DFT results

compound	case	method	volume per atom [Å³/atom]	observed
B31 NiSi	biaxially strained by -1% in the (100) plane	PET-OMAD-S (machine-learned potential)	11.7	unstrained NiSi (Pnma): volume 12.15 Å³/atom (diffraction)